tetragonal CsBa2Cr2F11 (space group #139) | r2SCAN+U | shear elastic modulus: 17 GPa | Young's modulus: 45 GPa
tetragonal Ni5GaAs (space group #123), (112) facet, nonmagnetic calculation | r2SCAN | surface energy per unit area: 1.7 J m⁻²
monoclinic Mn4O(PO4)2 (space group #14) | r2SCAN+U | maximum local magnetic moment: 4.21 μ_B | magnetisation μ0M: 0.00 T | FM stabilisation energy against the most favourable competing order: -32 meV per magnetic atom
BaGa2SiS6 (space group P1) | HSE06 | computed bandgap: 3.9 eV; vs experiment: BaGa2SiS6 (alloy, R3): band gap 3.75 eV
MgBeTe2 (space group Pna21) | diffusion Monte Carlo on cohesion (with LDA's fixed nodes) | DMC atomization energy per atom: 3.21 eV per atom
CuAlSnSe4 (space group I-4) | HSE06 | computed bandgap: 1.6 eV; vs experiment: CuAlSnSe4 (tetragonal): band gap 1.9 eV
W2CoB2 (space group Immm) | r2SCAN | mean atomic volume: 10 Å3/atom; vs experiment: volume 10.26 Å³/atom (diffraction)
trigonal Ca2SBr2 (space group #164) | HSE06 | computed min. direct gap: 5.34 eV | bandgap calculated with spin–orbit coupling (SOC): 4.56 eV
monoclinic AlNbO4 (space group #12) | r2SCAN | mean atomic volume: 10 Å3/atom
cubic Ca12Be17O29 (space group #216) | HSE06 | computed min. direct gap: 5.05 eV
orthorhombic ordered Sr0.25Ca0.75O (space group #65), (100) facet | r2SCAN | surface energy per unit area: 0.7 J m⁻²
rhombohedral BeB12C2 (space group #166), nonmagnetic calculation | r2SCAN | mean atomic volume: 7 Å3/atom